Q: What does GGA-PBE give for an Ag dopant on a Pd site in PtPdSi (space group I-4m2) (1 out of 8)?
A: The unit cell dimension a is 4.072 Å, the c-axis lattice parameter is 5.736 Å, the ⟨d_NN⟩ (dopant site, 4-fold coordination) is 2.545 Å and the ΔV/V (per-atom volumes) is 0.985 %.

Q: What does GGA-PBE give for InGaAl2O6 (space group Cm)?
A: The unit cell dimension a is 12.49 Å, the b lattice parameter is 3.095 Å and the c-axis lattice parameter is 5.943 Å.

Q: What does GGA-PBEsol give for TlAlPAs (space group P3m1)?
A: The unit cell dimension a is 4.102 Å and the c-axis lattice parameter is 6.827 Å.

Task: estimate the r²SCAN result for a Zn dopant on an In site in ScInSi2O7 (space group C2) (1 out of 4).
Answer: unit cell dimension a 6.549 Å, b lattice parameter 8.557 Å, c-axis lattice parameter 4.710 Å, ⟨d_NN⟩ (dopant site, 6-fold coordination) 2.153 Å and ΔV/V (per-atom volumes) -0.664 %

Q: What does GGA-PBEsol give for Ge substituting for P (next to 1 B) in GaB2P3 (space group P3m1) (1 in 12)?
A: The unit cell dimension a is 3.356 Å, the c-axis lattice parameter is 8.675 Å, the average distance from the dopant site to its nearest neighbor is 2.030 Å and the ΔV/V (per-atom volumes) is -0.239 %.

Task: estimate the GGA-PBEsol result for Zn2GeO4 (space group I-42d).
Answer: unit cell dimension a 7.126 Å, c-axis lattice parameter 6.628 Å, crystal density 5.276 g/cm³, ⟨d_NN⟩ 1.822 Å and shortest interatomic distance d_min 1.769 Å
In the lab, Zn2GeO4 (hexagonal, R-3) shows a density of 4.82 g/cm³.

Task: estimate the GGA-PBE result for an As dopant on a C site (site 1 of 2) in ordered Si1.5Ge0.5C (space group P2_1) (1 out of 8).
Answer: unit cell dimension a 3.382 Å, b lattice parameter 5.664 Å, c-axis lattice parameter 9.134 Å, ⟨d_NN⟩ (dopant site, 4-fold coordination) 2.337 Å and ΔV/V (per-atom volumes) 7.108 %

Task: estimate the rev-vdW-DF2 result for GeSb2Te4 (space group R3m).
Answer: unit cell dimension a 4.282 Å and c-axis lattice parameter 41.23 Å

Q: What does r²SCAN give for a P dopant on a Se site (site 1 of 3) in ordered Cd0.8Zn0.2Se (space group I-4m2) (10% P substitution)?
A: The unit cell dimension a is 4.192 Å, the c-axis lattice parameter is 30.95 Å, the ⟨d_NN⟩ (dopant site, 4-fold coordination) is 2.520 Å and the ΔV/V (per-atom volumes) is -1.407 %.

Task: estimate the PBE+D3(BJ) result for a P dopant on a Se site in TaSe2 (space group P6_3/mmc) (1 out of 16).
Answer: unit cell dimension a 3.421 Å, c-axis lattice parameter 12.60 Å, ⟨d_NN⟩ (dopant site, 3-fold coordination) 2.448 Å and ΔV/V (per-atom volumes) -0.805 %

Task: estimate the GGA-PBEsol result for Hf5Al2C3 (space group R-3m).
Answer: unit cell dimension a 3.252 Å and c-axis lattice parameter 50.76 Å

Task: estimate the PBE+D3(BJ) result for a Ta dopant on a Hf site (site 2 of 2) in Hf2ZrSe3Te3 (space group P3m1) (1 out of 8).
Answer: unit cell dimension a 3.770 Å, c-axis lattice parameter 19.12 Å, ⟨d_NN⟩ (dopant site, 6-fold coordination) 2.722 Å and ΔV/V (per-atom volumes) -1.465 %

Task: estimate the GGA-PBE result for a Ge dopant on a Mn site in CaMn2O4 (space group Fddd) (1 out of 8).
Answer: unit cell dimension a 7.072 Å, b lattice parameter 9.139 Å, c-axis lattice parameter 10.54 Å, ⟨d_NN⟩ (dopant site, 4-fold coordination) 1.923 Å and ΔV/V (per-atom volumes) 0.088 %

Q: What does GGA-PBE give for P substituting for N (next to 4 Hf and 2 Ti) in Hf3TiN4 (space group I4/mmm) (1 in 16)?
A: The unit cell dimension a is 4.530 Å, the c-axis lattice parameter is 9.097 Å, the ⟨d_NN⟩ (dopant site, 6-fold coordination) is 2.423 Å and the ΔV/V (per-atom volumes) is 3.439 %.

Task: estimate the GGA-PBEsol result for a Sb dopant on a Si site in LaRu2Si2 (space group I4/mmm) (25% Sb substitution).
Answer: unit cell dimension a 4.256 Å, c-axis lattice parameter 10.13 Å, ⟨d_NN⟩ (dopant site, 4-fold coordination) 2.566 Å and ΔV/V (per-atom volumes) 5.707 %

Q: What does GGA-PBE give for a Sb dopant on a Sn site (site 2 of 3) in Ir5Sn7 (space group I4mm) (14.3% Sb substitution)?
A: The unit cell dimension a is 8.676 Å, the c-axis lattice parameter is 6.565 Å, the ⟨d_NN⟩ (dopant site, 10-fold coordination) is 3.027 Å and the ΔV/V (per-atom volumes) is 0.396 %.

Q: What does PBE+D3(BJ) give for ZrSnS2Se2 (space group Pm)?
A: The unit cell dimension a is 5.907 Å, the b lattice parameter is 3.710 Å, the c-axis lattice parameter is 6.541 Å, the crystal density is 5.008 g/cm³, the ⟨d_NN⟩ is 2.590 Å and the conventional-cell β is 92.14 deg.

Task: estimate the GGA-PBEsol result for Ag2CuSn (space group Pmn21).
Answer: unit cell dimension a 4.622 Å, b lattice parameter 4.988 Å, c-axis lattice parameter 5.823 Å, crystal density 9.846 g/cm³, ⟨d_NN⟩ 2.809 Å and shortest interatomic distance d_min 2.801 Å

Task: estimate the PBE+D3(BJ) result for a vanadium dopant on a Mo site in ordered W0.5Mo0.5Se2 (space group C2/m) (1 out of 4).
Answer: unit cell dimension a 25.90 Å, b lattice parameter 3.284 Å, c-axis lattice parameter 5.688 Å, ⟨d_NN⟩ (dopant site, 6-fold coordination) 2.481 Å and ΔV/V (per-atom volumes) -0.647 %

Task: estimate the GGA-PBEsol result for AuCuAl4 (space group I422).
Answer: unit cell dimension a 6.153 Å, c-axis lattice parameter 5.067 Å, crystal density 6.379 g/cm³, ⟨d_NN⟩ 2.614 Å and shortest interatomic distance d_min 2.533 Å

Task: estimate the GGA-PBEsol result for Ba substituting for K in K2NaCl3 (space group P-3m1) (1 in 8).
Answer: unit cell dimension a 4.319 Å, ⟨d_NN⟩ (dopant site, 6-fold coordination) 3.060 Å and ΔV/V (per-atom volumes) 5.414 %

Task: estimate the GGA-PBEsol result for rock-salt RbH.
Answer: unit cell dimension a 5.926 Å
Experiment gives RbH (Fm-3m) a = 6.04 Å (NaCl type (B1)).

Q: What does GGA-PBE give for a film with its surfaces parallel to the (110) planes of NaLiGaH2 (with a thickness of about 8 Å, orientation given in the ordered crystal's own axes)?
A: The unit cell dimension a is 4.260 Å, the b lattice parameter is 14.35 Å and the separation of the outermost nuclei along the surface normal is 7.094 Å.

Q: What does GGA-PBEsol give for Al4P3As (space group Cm)?
A: The unit cell dimension a is 12.96 Å, the b lattice parameter is 3.911 Å and the c-axis lattice parameter is 6.767 Å.

Task: estimate the GGA-PBEsol result for Ni3Sn4 (space group C2/m).
Answer: unit cell dimension a 12.11 Å, b lattice parameter 4.038 Å, c-axis lattice parameter 5.185 Å, crystal density 8.839 g/cm³, ⟨d_NN⟩ 2.570 Å and conventional-cell β 105.3 deg
Measurements on it find a = 12.214, b = 4.06, c = 5.219 Å (diffraction, on the paper's own axes) and a density of 8.65 g/cm³ (298 K).

Task: estimate the GGA-PBE result for a Ga dopant on an Al site in Nb2AlC MAX phase (space group P6_3/mmc) (25% Ga substitution).
Answer: unit cell dimension a 3.121 Å, c-axis lattice parameter 13.85 Å, ⟨d_NN⟩ (dopant site, 12-fold coordination) 2.983 Å and ΔV/V (per-atom volumes) 0.032 %

Task: estimate the GGA-PBE result for a Sn dopant on a Si site (10-fold site) in CoNiSi4 (space group R-3m) (1 out of 16).
Answer: unit cell dimension a 3.853 Å, c-axis lattice parameter 18.89 Å, ⟨d_NN⟩ (dopant site, 10-fold coordination) 2.641 Å and ΔV/V (per-atom volumes) 3.836 %

Q: What does GGA-PBEsol give for Pt2Mo-type VNi2?
A: The unit cell dimension a is 2.495 Å, the b lattice parameter is 3.521 Å, the c-axis lattice parameter is 7.504 Å, the crystal density is 8.479 g/cm³, the ⟨d_NN⟩ is 2.487 Å and the shortest interatomic distance d_min is 2.485 Å.
In experiments on it, a = 2.559, b = 3.549, c = 7.641 Å (diffraction, on the paper's own axes).

Q: What does r²SCAN give for In2AlP3 (space group Cc)?
A: The unit cell dimension a is 12.18 Å, the b lattice parameter is 7.030 Å, the c-axis lattice parameter is 7.796 Å, the crystal density is 4.068 g/cm³, the ⟨d_NN⟩ is 2.425 Å and the conventional-cell β is 121.2 deg.

Task: estimate the GGA-PBEsol result for a sheet of HfS2.
Answer: unit cell dimension a 3.590 Å and separation of the outermost nuclei along the surface normal 2.890 Å

Q: What does r²SCAN give for a Ge dopant on an In site in InAlO3 (space group R3m) (25% Ge substitution)?
A: The unit cell dimension a is 3.221 Å, the c-axis lattice parameter is 17.80 Å, the ⟨d_NN⟩ (dopant site, 6-fold coordination) is 1.961 Å and the ΔV/V (per-atom volumes) is -2.128 %.

Q: What does GGA-PBEsol give for SrAgNiAs2 (space group I-4m2)?
A: The unit cell dimension a is 4.255 Å, the c-axis lattice parameter is 10.57 Å, the crystal density is 7.010 g/cm³, the ⟨d_NN⟩ is 2.670 Å and the shortest interatomic distance d_min is 2.519 Å.